Calculated properties

According to DFT (LDA), Ta2NbAsO10 (Amm2) has a cell volume per atom of 15.4 Å3/atom.
At the DFT-PBEsol level, MnBi (P6_3/mmc) shows a cell volume per atom of 21.9 Å3/atom. When it is measured, the volume is 24.50 Å³/atom (diffraction).
According to DFT-r2SCAN, Na2ThF6 (P-62m) has a cell volume per atom of 13.0 Å3/atom.
At the PET-OMAD-S (machine-learned potential) level, Sc2YN3 (P-3m1) shows a cell volume per atom of 12.2 Å3/atom.